With r2SCAN+D3(BJ), we obtain for diphosphorus trisulfide in #2 a static relative permittivity of 7. With r2SCAN+D4, we obtain for SrCu2O2 in I41/amd (-0.8% uniaxial strain along [110]) a static relative permittivity of 13. Calculations on Al₂CaSe₄ in #82 with r2SCAN+D3(BJ) yield a static relative permittivity of 10. Calculations on Ba3SrAsSbBr2 in Pm with r²SCAN (remark: doubtful) yield a static relative permittivity of 15. Calculations on BrClF₄HfK₂ in #8 (under 1.5 GPa) with r²SCAN yield a static relative permittivity of 7. With PBEsol, we obtain for O₁₂WY₆ in #148 (+3% equibiaxial strain in (112̄0)) a static relative permittivity of 27. Calculations on Ruddlesden-Popper Ba₂O₄Zr (under 3 GPa) with r2SCAN+D3(BJ) yield a static relative permittivity of 30. In the lab, CuAlS2 (I-42d) shows a static permittivity of 7. Calculations on CuAu-ordered copper aluminum sulfide with r²SCAN yield a static relative permittivity of 8.